Calculated properties

[r²SCAN] Nb₂Ba₂O₇ (space group C2/m, No. 12), under uniaxial strain of -1.5% in the [010] direction: unit-cell parameter a = 8.032 Å, lattice constant b = 10.34 Å, cell parameter along the c axis = 5.480 Å, volumetric mass density = 4.252 g/cc, mean distance to the closest neighbouring atom = 1.991 Å, d_min(O–first shell) = 1.829 Å
[r²SCAN] Pb₂MgSe₃ (space group P3̄m1, No. 164): unit-cell parameter a = 4.188 Å, cell parameter along the c axis = 10.46 Å, volumetric mass density = 7.064 g/cc, mean distance to the closest neighbouring atom = 2.935 Å
[HSE06] ZnHgCd₂Se₃S (space group Pmm2, No. 25): unit-cell parameter a = 4.194 Å, lattice constant b = 8.483 Å, cell parameter along the c axis = 5.977 Å, volumetric mass density = 5.933 g/cc, mean distance to the closest neighbouring atom = 2.529 Å, d_min(Hg–first shell) = 2.657 Å
[r²SCAN] InCu₂ (space group C2/c, No. 15): unit-cell parameter a = 8.103 Å, lattice constant b = 4.821 Å, cell parameter along the c axis = 5.452 Å, volumetric mass density = 9.056 g/cc, mean distance to the closest neighbouring atom = 2.619 Å, β angle of the conventional unit cell = 123.6 degrees
[r²SCAN] FeCuBaYO₅ (space group P4mm, No. 99), under uniaxial strain of -1% in the [001] direction (remark: not the ground state): unit-cell parameter a = 3.872 Å, cell parameter along the c axis = 7.674 Å, volumetric mass density = 6.144 g/cc, mean distance to the closest neighbouring atom = 2.070 Å, d_min(O–first shell) = 1.831 Å, distance from O to its farthest first-shell neighbor = 1.994 Å; vs measured: unstrained FeCuBaYO5 (P4mm): a = 3.871, c = 7.663 Å (powder XRD)
[r2SCAN+D3(BJ)] SnCdSeTe (space group P3m1, No. 156): unit-cell parameter a = 4.286 Å, cell parameter along the c axis = 16.36 Å, volumetric mass density = 5.586 g/cc, mean distance to the closest neighbouring atom = 2.772 Å
[r²SCAN] In₂CuCa (space group Cmcm, No. 63): unit-cell parameter a = 4.418 Å, lattice constant b = 10.79 Å, cell parameter along the c axis = 7.431 Å, volumetric mass density = 6.252 g/cc, mean distance to the closest neighbouring atom = 2.785 Å, d_min(In–first shell) = 2.698 Å; vs measured: a = 4.442, b = 10.68, c = 7.449 Å (diffraction, on the paper's own axes)
[r²SCAN] ZnMoO4 (space group I41/a), at 8 GPa: unit-cell parameter a = 4.770 Å, cell parameter along the c axis = 10.88 Å, volumetric mass density = 6.044 g/cc, mean distance to the closest neighbouring atom = 1.826 Å, d_min(O–first shell) = 1.786 Å, distance from O to its farthest first-shell neighbor = 1.786 Å; vs measured: ZnMoO4 (P-1) at ambient pressure: density 4.34 g/cm³
[r²SCAN] NiIrMo₂ (space group Pmm2, No. 25): unit-cell parameter a = 2.713 Å, lattice constant b = 4.325 Å, cell parameter along the c axis = 4.752 Å, volumetric mass density = 13.19 g/cc, mean distance to the closest neighbouring atom = 2.662 Å
[r²SCAN] In3Al2PSb4 (space group R3m), +1% biaxial strain in the (0001) plane: unit-cell parameter a = 4.483 Å, cell parameter along the c axis = 53.97 Å, volumetric mass density = 4.861 g/cc, mean distance to the closest neighbouring atom = 2.655 Å, d_min(P–first shell) = 2.365 Å, distance from P to its farthest first-shell neighbor = 2.688 Å
[PBEsol] mercuric telluride (HgTe) (space group F4̄3m, No. 216), under 8 GPa pressure: unit-cell parameter a = 6.225 Å, volumetric mass density = 9.037 g/cc, mean distance to the closest neighbouring atom = 2.695 Å, d_min(Hg–first shell) = 2.695 Å, distance from Hg to its farthest first-shell neighbor = 2.695 Å, ΔV/V = -12.58 %; vs measured: HgTe (coloradoite, F-43m) at ambient pressure: density 8.04 g/cm³ (average value); HgTe (coloradoite, cubic, F-43m) at ambient pressure: a = 6.46 Å
[r2SCAN+D3(BJ)] NbW2S4Te2 (space group Cm), at 1.5 GPa: unit-cell parameter a = 15.87 Å, lattice constant b = 3.339 Å, cell parameter along the c axis = 7.357 Å, volumetric mass density = 7.724 g/cc, mean distance to the closest neighbouring atom = 2.478 Å, d_min(Te–first shell) = 2.695 Å
[r²SCAN] Zn₂BeO₃ (space group Imm2, No. 44): unit-cell parameter a = 2.985 Å, lattice constant b = 9.104 Å, cell parameter along the c axis = 4.372 Å, volumetric mass density = 5.249 g/cc, mean distance to the closest neighbouring atom = 1.758 Å
[HSE06] Lu3CuO6 (space group P-1): unit-cell parameter a = 3.473 Å, lattice constant b = 5.320 Å, cell parameter along the c axis = 6.804 Å, volumetric mass density = 9.252 g/cc, mean distance to the closest neighbouring atom = 2.006 Å
[r²SCAN] SnIrCa (space group P4/nmm, No. 129), under 3 GPa pressure: unit-cell parameter a = 4.378 Å, cell parameter along the c axis = 6.970 Å, volumetric mass density = 8.727 g/cc, mean distance to the closest neighbouring atom = 2.804 Å, d_min(Sn–first shell) = 2.671 Å, distance from Sn to its farthest first-shell neighbor = 2.671 Å
[r²SCAN] Mg2Cd2ZnTe5 (space group I-4m2): unit-cell parameter a = 4.545 Å, cell parameter along the c axis = 32.24 Å, volumetric mass density = 4.870 g/cc, mean distance to the closest neighbouring atom = 2.772 Å